Relaxed structures from a DFT study of Ba on Hf's site in HfO2 (P42/nmc)

They can include metastable forms and reference structures, such as a clean host or a free molecule. Learned potentials proposed many of the starting structures, and made any amorphous part.

A periodic cell (BaHf19O40, charge -2), relaxed in r2SCAN with forces of up to 0.14 eV/Å left:
60
Lattice="3.5764 7.1528 -5.2019 3.5764 7.1528 5.2019 7.1528 -3.5764 -5.2019" pbc="T T T"
O 9.779 2.368 -8.147
O 8.17 4.578 -7.518
Hf 6.356 4.489 -6.453
Hf 9.815 4.502 -6.374
O 6.496 2.673 -5.577
O 9.6 2.687 -5.577
O 6.417 6.297 -5.494
O 9.721 6.334 -5.516
O 13.514 9.71 -5.488
O 8.006 8.161 -4.99
O 8.046 0.846 -4.852
O 4.771 4.431 -4.888
O 8.052 4.516 -4.853
O 11.306 8.093 -4.852
Hf 8.034 -1.017 -3.987
Hf 8.064 6.377 -3.985
Hf 8.049 2.681 -3.898
Hf 4.405 6.187 -3.921
Hf 11.56 6.313 -3.879
Hf 11.624 9.831 -3.909
Hf 8.113 9.9 -3.923
Hf 4.353 2.695 -3.827
O 6.209 2.685 -2.95
O 6.27 6.067 -2.952
O 6.25 10.025 -2.951
O 6.304 -0.591 -2.925
O 9.89 2.679 -2.95
O 9.795 5.954 -2.926
O 9.892 10.145 -2.945
O 2.575 2.637 -2.818
O 4.114 8.012 -2.568
O 8.406 8.079 -2.566
O 4.435 1.04 -2.316
O 4.394 4.361 -2.296
O 11.503 7.936 -2.313
O 8.13 11.732 -2.297
O 8.059 1.139 -2.221
O 8.041 4.228 -2.222
Hf 6.243 0.985 -1.35
Hf 6.226 4.447 -1.434
Hf 9.855 4.376 -1.353
Hf 6.297 11.642 -1.432
Hf 2.685 0.893 -1.305
Hf 2.59 4.448 -1.253
Ba 6.261 8.045 -1.303
Hf 9.857 8.011 -1.171
O 2.533 2.641 -0.29
O 6.163 2.804 -0.285
O 9.953 6.179 -0.313
O 6.297 5.9 -0.041
O 6.227 10.19 -0.042
O 0.942 0.775 0.211
O 8.369 4.418 0.349
O 4.176 4.507 0.315
O 4.282 8.034 0.341
O 8.238 8.056 0.344
Hf 8.117 6.198 1.32
Hf 4.593 6.244 1.374
O 6.371 6.305 2.383
O 4.512 7.906 2.883

A periodic cell (BaHf19O40), relaxed in r2SCAN with forces of up to 0.44 eV/Å left:
60
Lattice="3.5764 7.1528 -5.2019 3.5764 7.1528 5.2019 7.1528 -3.5764 -5.2019" pbc="T T T"
O 9.925 2.356 -8.185
O 8.104 4.407 -7.669
Hf 6.319 4.388 -6.426
Hf 9.825 4.521 -6.446
O 9.514 2.694 -5.659
O 6.54 2.615 -5.536
O 6.277 6.191 -5.495
O 13.483 9.705 -5.478
O 9.679 6.306 -5.444
O 4.683 4.329 -4.966
O 8.031 4.463 -5
O 7.986 0.74 -4.822
O 11.243 8.106 -4.826
O 7.709 8.025 -4.607
Hf 4.563 6.131 -3.964
Hf 8.063 6.147 -3.978
Hf 7.988 -1.11 -3.89
Hf 8.091 2.621 -3.947
Hf 11.582 6.306 -3.866
Hf 11.778 9.743 -3.871
Hf 4.41 2.637 -3.749
O 9.929 2.706 -2.95
O 6.294 2.681 -2.938
O 6.305 6.026 -2.901
O 9.835 10.031 -2.912
O 6.187 10.055 -2.922
O 6.242 -0.732 -2.804
O 2.598 2.681 -2.802
O 9.684 6.368 -2.729
O 4.221 7.974 -2.542
O 8.851 9.001 -2.456
O 8.116 4.355 -2.413
O 8.164 11.735 -2.386
O 4.505 4.335 -2.33
O 11.581 8.052 -2.296
O 8.101 1.142 -2.208
O 4.468 1.162 -2.115
Hf 9.846 4.304 -1.356
Hf 6.336 4.393 -1.397
Ba 6.447 8.051 -1.374
Hf 6.368 11.6 -1.419
Hf 6.318 0.949 -1.324
Hf 2.717 4.479 -1.335
Hf 2.682 0.87 -1.244
Hf 10.033 7.87 -1.02
O 2.657 2.692 -0.269
O 5.922 2.733 -0.32
O 9.876 6.021 -0.159
O 6.325 5.94 -0.044
O 6.113 10.144 -0.042
O 0.989 0.766 0.204
O 8.126 4.261 0.164
O 4.16 4.662 0.242
O 4.285 8.053 0.284
O 8.296 7.982 0.409
Hf 4.316 2.837 1.092
Hf 8.076 6.052 1.245
Hf 4.639 6.313 1.363
O 6.409 6.44 2.388
O 4.461 8.084 2.853

A periodic cell (BaHf19O40, charge -1, atomic moments summing to 0.9 μB), relaxed in r2SCAN with forces of up to 0.15 eV/Å left:
60
Lattice="3.5764 7.1528 -5.2019 3.5764 7.1528 5.2019 7.1528 -3.5764 -5.2019" pbc="T T T"
O 9.906 2.338 -8.18
O 8.186 4.485 -7.635
Hf 6.341 4.396 -6.485
Hf 9.843 4.514 -6.422
O 6.581 2.633 -5.602
O 9.557 2.687 -5.642
O 6.29 6.189 -5.497
O 9.692 6.314 -5.472
O 13.523 9.708 -5.492
O 8.051 4.468 -4.986
O 4.712 4.325 -4.94
O 7.997 0.763 -4.837
O 11.28 8.104 -4.847
O 7.766 8.021 -4.679
Hf 8.089 2.62 -3.958
Hf 4.532 6.126 -3.969
Hf 8.057 6.152 -3.976
Hf 7.987 9.924 -4.004
Hf 8.024 -1.085 -3.936
Hf 11.748 9.759 -3.867
Hf 4.385 2.641 -3.754
Hf 11.582 6.309 -3.85
O 9.896 10.208 -3.059
O 6.283 2.698 -2.98
O 9.917 2.742 -2.963
O 6.282 -0.656 -2.859
O 6.295 6.041 -2.912
O 6.185 10.057 -2.91
O 2.588 2.695 -2.775
O 9.734 6.296 -2.788
O 4.186 7.991 -2.562
O 8.102 4.377 -2.396
O 4.491 4.339 -2.296
O 11.562 8.048 -2.303
O 8.544 8.755 -2.31
O 8.136 11.767 -2.328
O 8.106 1.193 -2.205
O 4.462 1.154 -2.14
Hf 9.859 4.31 -1.371
Hf 6.325 4.386 -1.399
Hf 6.346 11.59 -1.395
Hf 6.314 0.944 -1.346
Hf 2.701 4.448 -1.289
Ba 6.352 8.034 -1.321
Hf 2.697 0.861 -1.234
Hf 9.965 7.912 -1.087
O 5.93 2.72 -0.357
O 2.624 2.661 -0.244
O 9.871 6.055 -0.21
O 6.312 5.907 -0.037
O 6.143 10.144 -0.011
O 0.98 0.761 0.203
O 8.169 4.276 0.176
O 4.15 4.6 0.312
O 4.284 8.049 0.317
O 8.275 7.996 0.428
Hf 8.108 6.068 1.253
Hf 4.632 6.276 1.379
O 6.417 6.392 2.388
O 4.493 8.051 2.868

A periodic cell (BaHf19O40, charge -4), relaxed in r2SCAN with forces of up to 0.27 eV/Å left:
60
Lattice="3.5764 7.1528 -5.2019 3.5764 7.1528 5.2019 7.1528 -3.5764 -5.2019" pbc="T T T"
O 9.699 2.581 -8.081
O 8.019 4.605 -7.535
Hf 9.778 4.505 -6.561
Hf 6.298 4.467 -6.336
O 9.439 6.329 -5.757
O 6.444 2.577 -5.487
O 9.669 2.778 -5.478
O 6.429 6.335 -5.481
O 13.461 9.649 -5.437
O 8.05 8.256 -5.069
O 11.252 4.663 -5.023
O 11.275 8.009 -4.889
O 8.179 0.875 -4.828
O 7.938 4.484 -4.843
O 4.832 4.406 -4.666
Hf 7.973 -1.069 -4.079
Hf 8.123 6.428 -4.079
Hf 4.386 2.43 -4.005
Hf 11.623 9.837 -4.014
Hf 8.048 2.68 -3.898
Hf 4.418 6.149 -3.799
Hf 11.861 6.25 -3.771
Hf 8.088 9.936 -3.805
O 6.269 -0.689 -3.064
O 9.828 6.062 -3.06
O 6.399 6.092 -2.952
O 9.965 9.916 -2.883
O 6.115 10.002 -2.943
O 10.028 2.638 -2.842
O 6.075 2.725 -2.849
O 2.906 2.894 -2.658
O 4.192 8.017 -2.621
O 8.312 8.069 -2.623
O 4.413 0.803 -2.418
O 7.977 1.222 -2.257
O 8.126 4.153 -2.268
O 11.655 7.898 -2.315
O 4.456 4.9 -2.02
O 8.07 11.188 -2.021
Hf 6.325 4.483 -1.465
Hf 6.202 11.612 -1.46
Hf 9.885 8.004 -1.374
Hf 2.685 0.893 -1.343
Hf 6.195 1.004 -1.328
Hf 9.906 4.361 -1.328
Ba 6.255 8.045 -1.265
Hf 2.651 4.467 -1.133
O 10.236 6.187 -0.551
O 2.534 2.599 -0.267
O 6.215 2.871 -0.24
O 6.253 5.873 -0.005
O 6.268 10.222 0
O 0.905 0.677 0.136
O 8.419 7.858 0.171
O 8.392 4.507 0.302
O 4.117 4.533 0.542
Hf 4.557 6.511 1.195
Hf 7.812 6.272 1.423
O 6.041 6.041 2.54
O 4.535 8.138 2.787

A periodic cell (BaHf19O40, charge -3, atomic moments summing to 0.6 μB), relaxed in r2SCAN with forces of up to 0.20 eV/Å left:
60
Lattice="3.5764 7.1528 -5.2019 3.5764 7.1528 5.2019 7.1528 -3.5764 -5.2019" pbc="T T T"
O 9.782 2.362 -8.142
O 8.175 4.62 -7.494
Hf 6.364 4.495 -6.451
Hf 9.821 4.483 -6.364
O 6.529 2.69 -5.568
O 9.57 2.679 -5.572
O 6.364 6.32 -5.473
O 9.76 6.306 -5.528
O 13.469 9.72 -5.47
O 8.127 8.158 -5.104
O 4.735 4.434 -4.906
O 8.068 0.834 -4.825
O 8.037 4.536 -4.83
O 11.275 8.073 -4.803
Hf 8.093 -1.066 -4.002
Hf 8.01 6.434 -4.002
Hf 8.051 2.686 -3.861
Hf 4.439 6.247 -3.942
Hf 11.526 6.274 -3.87
Hf 8.077 9.845 -3.945
Hf 11.624 9.836 -3.925
Hf 4.332 2.712 -3.823
O 6.186 2.655 -2.955
O 9.916 2.719 -2.957
O 6.357 -0.558 -2.941
O 9.745 5.924 -2.944
O 6.267 5.956 -2.921
O 6.255 10.149 -2.915
O 9.89 10.153 -2.935
O 2.571 2.632 -2.807
O 4.094 8.005 -2.605
O 8.428 8.086 -2.6
O 4.433 0.994 -2.367
O 4.377 4.314 -2.285
O 11.502 7.895 -2.284
O 8.151 11.794 -2.285
O 8.087 1.227 -2.154
O 8.015 4.154 -2.162
Hf 6.258 0.979 -1.355
Hf 9.845 4.39 -1.359
Hf 6.196 4.452 -1.399
Ba 6.258 8.05 -1.363
Hf 6.332 11.649 -1.395
Hf 2.689 0.897 -1.331
Hf 2.585 4.451 -1.252
Hf 9.857 8.041 -1.162
O 2.589 2.627 -0.268
O 6.209 2.807 -0.265
O 9.917 6.215 -0.324
O 6.326 5.932 -0.033
O 6.197 10.168 -0.032
O 0.825 0.785 0.096
O 4.21 4.512 0.301
O 4.296 8.006 0.308
O 8.227 8.093 0.308
O 8.397 4.447 0.393
Hf 8.154 6.247 1.327
Hf 4.618 6.236 1.377
O 6.381 6.316 2.394
O 4.521 7.959 2.834

A periodic cell (BaHf19O40), relaxed in r2SCAN with forces of up to 0.45 eV/Å left:
60
Lattice="3.5764 7.1528 -5.2019 3.5764 7.1528 5.2019 7.1528 -3.5764 -5.2019" pbc="T T T"
O 9.706 2.32 -8.307
O 7.997 4.456 -7.635
Hf 9.769 4.582 -6.475
Hf 6.285 4.384 -6.421
O 9.503 2.724 -5.722
O 6.381 6.241 -5.619
O 13.71 9.74 -5.626
O 9.575 6.375 -5.526
O 6.386 2.69 -5.357
O 4.654 4.393 -5.011
O 8.022 4.451 -4.996
O 11.322 8.084 -4.863
O 7.97 0.841 -4.799
O 7.692 8.171 -4.591
Hf 7.901 6.236 -4.12
Hf 8.031 -1.054 -3.961
Hf 4.356 6.187 -3.981
Hf 8.133 2.693 -3.887
Hf 11.746 6.309 -3.942
Hf 4.498 2.664 -3.804
Hf 11.39 9.759 -3.785
O 9.969 2.758 -3.026
O 6.203 6.003 -3.009
O 2.677 2.68 -2.851
O 6.313 2.707 -2.855
O 9.778 6.012 -2.919
O 6.258 10.079 -2.934
O 6.268 -0.689 -2.845
O 9.606 9.702 -2.698
O 4.145 7.958 -2.603
O 8.226 11.786 -2.487
O 4.453 4.393 -2.395
O 8.827 7.06 -2.431
O 8.083 4.331 -2.331
O 11.517 7.89 -2.299
O 8.159 1.165 -2.213
O 4.524 1.275 -2.063
Hf 6.268 4.43 -1.456
Ba 6.439 8.022 -1.464
Hf 2.68 4.519 -1.387
Hf 6.421 11.624 -1.434
Hf 2.695 0.959 -1.3
Hf 6.368 0.988 -1.337
Hf 9.866 4.34 -1.346
Hf 10.014 8.046 -0.97
O 2.604 2.779 -0.294
O 6.114 2.801 -0.167
O 9.942 6.108 -0.23
O 6.403 5.924 -0.093
O 6.184 10.116 -0.106
O 4.229 4.697 0.146
O 1.044 0.814 0.176
O 4.289 8.095 0.197
O 8.316 4.238 0.277
O 8.274 8.015 0.387
Hf 4.386 2.952 1.122
Hf 8.126 6.069 1.202
Hf 4.681 6.386 1.313
O 6.453 6.619 2.267
O 4.49 8.122 2.794

A periodic cell (BaHf19O40, charge -1, atomic moments summing to 0.9 μB), relaxed in r2SCAN with forces of up to 0.15 eV/Å left:
60
Lattice="3.5764 7.1528 -5.2019 3.5764 7.1528 5.2019 7.1528 -3.5764 -5.2019" pbc="T T T"
O 9.723 2.529 -8.029
O 8.1 4.863 -7.329
Hf 6.338 4.523 -6.409
Hf 9.812 4.595 -6.388
O 6.39 2.719 -5.468
O 9.646 2.786 -5.489
O 6.387 6.363 -5.499
O 9.675 6.415 -5.371
O 13.553 9.7 -5.44
O 11.692 7.867 -5.022
O 7.839 8.311 -4.97
O 8.019 0.961 -4.903
O 4.874 4.55 -4.765
O 7.987 4.576 -4.739
Hf 8.044 -0.92 -4.015
Hf 7.938 6.497 -4
Hf 11.666 9.657 -4.012
Hf 4.454 2.645 -3.836
Hf 8.022 2.762 -3.845
Hf 4.346 6.342 -3.833
Hf 8.237 9.942 -3.804
Hf 11.355 6.198 -3.739
O 6.276 10.072 -3.04
O 9.88 2.655 -2.921
O 6.215 6.082 -2.87
O 10.055 10.155 -2.862
O 6.327 -0.646 -2.844
O 6.213 2.703 -2.836
O 9.593 5.991 -2.796
O 8.404 8.187 -2.564
O 4.173 8.05 -2.519
O 8.02 1.085 -2.352
O 11.495 7.926 -2.401
O 8.175 11.769 -2.358
O 4.471 1.008 -2.293
O 4.289 4.304 -2.306
O 7.989 4.124 -2.031
Hf 6.253 11.744 -1.551
Hf 2.64 0.949 -1.374
Hf 6.264 0.952 -1.381
Hf 6.11 4.417 -1.372
Hf 9.79 4.444 -1.225
Hf 2.551 4.586 -1.229
Ba 6.281 8.125 -1.218
Hf 9.859 8.06 -1.137
O 2.294 2.737 -0.529
O 7.046 10.326 -0.361
O 9.97 6.237 -0.264
O 6.307 2.706 -0.176
O 6.35 5.895 -0.031
O 0.926 0.829 0.236
O 4.255 4.475 0.238
O 4.251 8.081 0.31
O 8.298 7.997 0.362
O 8.48 4.387 0.555
Hf 4.552 6.263 1.329
Hf 8.083 6.201 1.394
O 6.14 9.561 2.01
O 6.274 6.47 2.341
O 4.377 8.025 2.882

A periodic cell (BaHf47O96, charge -2), relaxed in r2SCAN:
144
Lattice="0 -7.1528 10.4038 7.1528 -10.7293 0 7.1528 10.7293 0" pbc="T T T"
O 0.945 0.841 0.168
O 4.415 0.915 0.179
O 4.496 -6.261 0.27
O 7.995 -6.265 0.297
O 4.519 -2.692 0.279
O 8.059 -2.677 0.321
O 11.539 -2.686 0.331
O 8.05 0.908 0.296
O 11.577 0.916 0.298
O 4.467 4.468 0.295
O 8.013 4.496 0.271
O 8.031 8.048 0.26
Hf 7.997 -8.104 1.235
Hf 4.515 -0.864 1.246
Hf 4.478 -4.472 1.297
Hf 8.052 -4.481 1.329
Hf 11.603 -4.469 1.334
Hf 0.811 -0.895 1.285
Hf 8.078 -0.888 1.314
Hf 11.567 -0.882 1.299
Hf 4.53 2.664 1.281
Hf 8.073 2.71 1.288
Hf 11.605 2.706 1.305
Hf 8.031 6.265 1.308
O 9.822 -7.897 2.209
O 2.675 -1.047 2.195
O 6.216 -7.848 2.262
O 6.252 -4.46 2.297
O 9.829 -4.55 2.346
O 2.679 -4.383 2.276
O 6.308 -1.085 2.27
O 13.335 -1.108 2.262
O 9.835 2.687 2.312
O 6.312 2.905 2.253
O 6.251 6.257 2.295
O 9.83 -0.864 2.36
O 7.711 -9.85 2.628
O 4.799 0.901 2.635
O 4.413 -6.168 2.872
O 8.021 -6.21 2.931
O 8.109 -2.775 2.922
O 11.555 -2.798 2.923
O 0.862 -2.689 2.905
O 4.488 -2.703 2.918
O 8.042 0.902 2.862
O 11.628 0.901 2.863
O 4.483 4.477 2.94
O 8.107 4.573 2.873
Hf 9.821 -6.288 3.82
Hf 2.676 -2.664 3.796
Hf 6.184 -9.836 3.934
Hf 6.225 -6.257 3.891
Hf 2.68 -6.188 3.929
Hf 6.282 -2.694 3.893
Hf 13.37 -2.69 3.903
Ba 2.68 0.888 3.918
Hf 6.331 0.869 3.934
Hf 9.833 0.872 3.937
Hf 6.293 4.464 3.898
Hf 9.833 -2.783 3.986
O 6.528 2.656 4.834
O 6.009 -11.616 4.854
O 6.03 -8.057 4.855
O 6.27 -4.477 4.894
O 13.408 -4.475 4.891
O 2.684 -4.347 4.916
O 9.85 -0.953 4.906
O 6.51 -0.902 4.871
O 9.829 2.729 4.87
O 9.857 -4.621 4.974
O 9.854 -7.747 5.231
O 2.69 -1.214 5.219
O 7.773 -13.361 5.54
O 4.321 -9.833 5.511
O 7.785 -6.32 5.549
O 4.408 -6.195 5.469
O 8.144 -2.765 5.533
O 11.563 -2.758 5.53
O 4.756 -2.637 5.549
O 8.216 0.877 5.512
O 8.114 4.538 5.466
O 7.819 -9.844 5.583
O 11.94 -6.329 5.574
O 4.709 0.885 5.583
Hf 8.074 2.714 6.435
Hf 4.468 -8.008 6.451
Hf 8.045 -4.547 6.513
Hf 11.652 -4.542 6.509
Hf 0.889 -4.419 6.478
Hf 4.496 -4.423 6.484
Hf 8.071 -0.931 6.477
Hf 11.625 -0.918 6.471
Hf 8.095 -11.64 6.599
Hf 8.085 -8.052 6.594
Hf 11.583 -8.054 6.606
Hf 4.447 -0.912 6.589
O 6.24 -11.676 7.509
O 2.693 -8.035 7.481
O 6.232 -8.041 7.504
O 9.846 -4.554 7.533
O 6.264 -4.479 7.527
O 13.431 -4.482 7.528
O 2.694 -4.42 7.476
O 9.85 -0.962 7.52
O 6.294 -0.912 7.519
O 6.31 2.674 7.5
O 9.852 -11.518 7.663
O 9.828 -8.151 7.67
O 0.912 -6.252 8.02
O 4.474 -6.245 8.025
O 8.079 -13.372 8.106
O 4.473 -9.871 8.075
O 8.062 -6.302 8.113
O 11.62 -6.323 8.121
O 8.054 -2.717 8.103
O 11.632 -2.745 8.106
O 4.46 -2.647 8.111
O 8.079 0.865 8.076
O 8.021 -9.851 8.158
O 4.502 0.909 8.164
Hf 13.467 -6.282 9.049
Hf 6.267 -13.413 9.109
Hf 2.702 -9.844 9.08
Hf 6.224 -9.836 9.118
Hf 2.695 -6.281 9.056
Hf 6.231 -6.253 9.063
Hf 6.276 -2.665 9.114
Hf 9.849 -2.658 9.075
Hf 6.32 0.895 9.086
Hf 9.84 -9.844 9.182
Hf 9.84 -6.237 9.164
Hf 2.691 -2.688 9.16
O 2.757 -8.07 10.042
O 6.295 -15.247 10.092
O 6.264 -11.625 10.1
O 6.232 -8.02 10.1
O 13.389 -8.039 10.104
O 2.623 -4.482 10.064
O 6.24 -4.481 10.097
O 9.808 -4.435 10.124
O 6.229 -0.874 10.11
O 9.852 -0.895 10.107
O 9.803 -11.652 10.197
O 9.822 -8.027 10.188

A periodic cell (BaHf47O96), relaxed in r2SCAN:
144
Lattice="0 -7.1528 10.4038 7.1528 -10.7293 0 7.1528 10.7293 0" pbc="T T T"
O 4.33 -2.882 0.232
O 0.949 0.902 0.168
O 4.392 4.645 0.243
O 7.982 8.092 0.248
O 4.4 -6.26 0.283
O 7.987 -6.233 0.281
O 7.832 -2.567 0.332
O 11.51 -2.628 0.317
O 7.819 0.869 0.318
O 11.533 0.946 0.281
O 7.74 4.404 0.385
O 4.026 0.943 0.626
Hf 4.296 -1.018 1.061
Hf 4.392 2.876 1.189
Hf 7.938 6.294 1.236
Hf 7.963 -8.042 1.264
Hf 7.976 -4.429 1.286
Hf 0.789 -0.843 1.258
Hf 11.634 -0.834 1.281
Hf 11.541 2.71 1.34
Hf 4.387 -4.538 1.412
Hf 11.548 -4.368 1.382
Hf 8.189 -0.859 1.366
Hf 7.891 2.66 1.4
O 9.762 -7.822 2.244
O 2.572 -1.166 2.206
O 6.177 -1.213 2.244
O 6.191 -7.895 2.282
O 2.545 -4.593 2.318
O 6.2 -4.473 2.326
O 9.755 -4.47 2.341
O 13.356 -1.049 2.312
O 9.755 2.546 2.288
O 6.202 6.164 2.31
O 9.914 -0.891 2.367
O 6.033 2.464 2.42
O 7.818 -9.834 2.637
O 5.29 -0.132 2.719
O 4.369 -6.264 2.917
O 7.964 -6.201 2.899
O 0.789 -2.82 2.87
O 11.571 -2.799 2.934
O 8.04 -2.652 2.908
O 8.039 0.752 2.893
O 11.668 0.915 2.863
O 7.959 4.259 2.947
O 4.424 4.473 2.894
O 4.388 -2.859 2.957
Ba 2.927 0.867 3.733
Hf 2.561 -2.691 3.835
Hf 6.274 -9.821 3.904
Hf 6.196 -6.29 3.908
Hf 9.732 -6.279 3.857
Hf 13.356 -2.655 3.923
Hf 9.893 0.901 3.925
Hf 6.169 4.532 3.934
Hf 2.574 -6.192 3.953
Hf 6.205 -2.763 3.954
Hf 9.794 -2.741 3.972
Hf 6.494 0.966 4.178
O 6.119 -11.583 4.891
O 6.143 -8.072 4.888
O 6.32 -4.53 4.939
O 2.726 -4.372 4.946
O 13.392 -4.434 4.918
O 6.547 -0.951 4.886
O 9.783 -0.911 4.916
O 9.796 2.715 4.879
O 9.897 -4.566 4.958
O 6.46 2.787 4.994
O 9.93 -7.831 5.157
O 2.774 -1.178 5.158
O 7.896 -13.351 5.469
O 4.343 -9.818 5.481
O 7.979 -9.836 5.493
O 7.961 -6.315 5.485
O 4.455 -6.224 5.542
O 8.172 -2.783 5.541
O 11.584 -2.674 5.516
O 8.105 0.93 5.528
O 8.164 4.594 5.504
O 11.866 -6.252 5.561
O 4.81 -2.678 5.593
O 4.779 0.901 5.557
Hf 8.131 -11.602 6.526
Hf 8.159 -8.074 6.53
Hf 4.51 -8.041 6.497
Hf 8.082 -4.561 6.508
Hf 11.679 -4.462 6.499
Hf 0.946 -4.385 6.512
Hf 8.088 -0.962 6.482
Hf 11.673 -0.869 6.491
Hf 8.118 2.788 6.51
Hf 11.652 -8.014 6.564
Hf 4.522 -4.459 6.556
Hf 4.495 -0.927 6.565
O 6.295 -11.549 7.502
O 2.746 -7.9 7.484
O 6.305 -7.932 7.482
O 2.714 -4.36 7.509
O 9.884 -4.442 7.543
O 13.461 -4.429 7.533
O 9.89 -0.883 7.533
O 6.319 -0.834 7.524
O 9.876 -11.479 7.617
O 9.895 -8.065 7.642
O 6.328 -4.451 7.565
O 6.327 2.745 7.564
O 4.491 -9.788 8.048
O 0.94 -6.19 8.043
O 8.084 -13.317 8.063
O 8.06 -9.749 8.121
O 8.132 -6.235 8.089
O 11.649 -6.235 8.104
O 11.683 -2.654 8.1
O 4.482 -2.582 8.104
O 8.069 -2.62 8.133
O 4.525 0.96 8.136
O 8.114 0.965 8.058
O 4.5 -6.117 8.206
Hf 13.488 -6.228 9.046
Hf 6.32 -13.394 9.114
Hf 2.711 -9.949 9.071
Hf 6.273 -9.836 9.099
Hf 9.891 -9.774 9.118
Hf 2.702 -6.224 9.136
Hf 6.341 -6.246 9.058
Hf 9.903 -6.205 9.131
Hf 9.896 -2.707 9.056
Hf 2.699 -2.579 9.126
Hf 6.294 -2.64 9.136
Hf 6.36 0.942 9.06
O 2.729 -8.107 10.014
O 5.872 -8 10.015
O 6.275 -15.202 10.111
O 6.284 -11.618 10.099
O 13.367 -7.982 10.142
O 6.012 -4.488 10.135
O 2.674 -4.361 10.068
O 9.692 -4.442 10.132
O 9.603 -0.981 10.106
O 6.255 -0.816 10.097
O 9.671 -11.525 10.166
O 9.727 -7.981 10.205

A periodic cell (BaHf47O96, charge -1, atomic moments summing to 0.9 μB), relaxed in r2SCAN:
144
Lattice="0 -7.1528 10.4038 7.1528 -10.7293 0 7.1528 10.7293 0" pbc="T T T"
O 7.954 -6.284 0.235
O 0.884 0.873 0.175
O 4.404 0.898 0.171
O 4.446 -6.248 0.272
O 4.472 -2.657 0.298
O 7.966 -2.685 0.306
O 11.47 -2.689 0.286
O 8.009 0.934 0.257
O 11.467 0.888 0.304
O 4.417 4.484 0.279
O 7.987 4.512 0.258
O 7.998 8.079 0.265
Hf 8.028 -0.883 1.248
Hf 4.495 2.655 1.241
Hf 7.96 -8.081 1.271
Hf 4.428 -4.466 1.291
Hf 8.006 -4.48 1.274
Hf 11.588 -4.478 1.323
Hf 0.813 -0.865 1.316
Hf 11.549 -0.931 1.272
Hf 4.501 -0.834 1.306
Hf 8.024 2.712 1.272
Hf 11.534 2.674 1.275
Hf 7.993 6.282 1.286
O 9.819 -7.856 2.212
O 6.258 3.006 2.204
O 6.146 -7.855 2.26
O 9.773 -4.547 2.318
O 6.215 -4.409 2.277
O 2.632 -4.34 2.281
O 2.672 -0.954 2.253
O 6.3 -1.047 2.307
O 13.298 -0.955 2.281
O 9.783 -0.762 2.265
O 9.777 2.807 2.305
O 6.236 6.44 2.259
O 4.792 0.935 2.642
O 7.752 -9.772 2.666
O 7.955 -6.248 2.817
O 8.007 0.996 2.84
O 4.39 -6.094 2.862
O 8.116 -2.755 2.903
O 4.465 -2.662 2.942
O 11.511 -2.692 2.875
O 0.835 -2.561 2.883
O 11.579 1.016 2.879
O 4.499 4.687 2.925
O 8.042 4.67 2.874
Hf 9.769 -6.207 3.716
Hf 6.176 -6.284 3.81
Hf 2.627 -2.641 3.792
Hf 6.168 -9.83 3.907
Hf 2.628 -6.147 3.889
Hf 6.287 -2.758 3.867
Hf 13.328 -2.68 3.872
Hf 9.79 0.899 3.897
Hf 6.259 4.434 3.891
Hf 9.814 -2.76 3.989
Hf 6.324 0.779 3.952
Ba 2.692 0.969 4.02
O 5.998 -11.598 4.837
O 6.595 -4.584 4.825
O 6.68 -0.997 4.83
O 6.533 2.616 4.816
O 6.181 -8.011 4.928
O 10.71 -7.608 4.898
O 10.02 -4.604 4.931
O 13.425 -4.461 4.862
O 2.707 -4.336 4.924
O 9.904 -0.91 4.851
O 9.846 2.771 4.871
O 2.775 -1.23 5.218
O 8.271 -6.516 5.447
O 4.466 -6.167 5.424
O 8.122 4.539 5.449
O 7.816 -13.363 5.48
O 4.364 -9.768 5.498
O 11.605 -2.713 5.509
O 8.247 0.866 5.527
O 7.777 -9.913 5.558
O 8.314 -2.825 5.583
O 4.89 -2.749 5.567
O 4.823 0.715 5.574
O 12.134 -6.325 5.711
Hf 4.378 -7.949 6.415
Hf 11.603 -0.844 6.425
Hf 8.08 2.727 6.39
Hf 8.055 -4.648 6.451
Hf 4.404 -4.454 6.546
Hf 0.817 -4.414 6.456
Hf 11.594 -4.443 6.501
Hf 8.072 -0.969 6.486
Hf 8.021 -11.682 6.596
Hf 11.688 -8.191 6.623
Hf 7.859 -8.143 6.622
Hf 4.417 -1.015 6.601
O 9.773 -8.487 7.253
O 6.259 -4.673 7.442
O 6.183 -11.839 7.481
O 2.668 -8.162 7.496
O 9.842 -4.782 7.499
O 13.389 -4.636 7.507
O 2.61 -4.469 7.491
O 9.873 -1.168 7.474
O 6.287 -1.08 7.5
O 6.4 2.487 7.524
O 6.078 -8.117 7.574
O 9.792 -11.626 7.659
O 0.884 -6.355 8.015
O 4.381 -6.267 8.011
O 8.009 -13.471 8.073
O 4.427 -10.047 8.106
O 7.91 -9.918 8.145
O 8.012 -6.49 8.082
O 11.584 -2.991 8.135
O 8.037 -2.897 8.117
O 4.421 -2.757 8.101
O 8.097 0.612 8.12
O 4.508 0.799 8.139
O 11.582 -6.642 8.186
Hf 6.181 -6.251 9.05
Hf 6.209 -13.435 9.114
Hf 9.805 -9.885 9.085
Hf 2.681 -9.818 9.115
Hf 2.622 -6.271 9.09
Hf 13.428 -6.302 9.052
Hf 9.808 -6.214 9.145
Hf 6.263 -2.649 9.095
Hf 9.811 -2.639 9.089
Hf 6.336 0.893 9.095
Hf 6.157 -9.824 9.172
Hf 2.621 -2.699 9.155
O 9.704 -8.072 10.007
O 6.202 -15.276 10.097
O 6.207 -11.645 10.099
O 2.673 -8.052 10.085
O 13.348 -8.06 10.12
O 6.222 -8.013 10.137
O 2.629 -4.494 10.086
O 6.184 -4.482 10.057
O 9.78 -4.441 10.122
O 6.199 -0.889 10.108
O 9.826 -0.886 10.114
O 9.725 -11.652 10.17
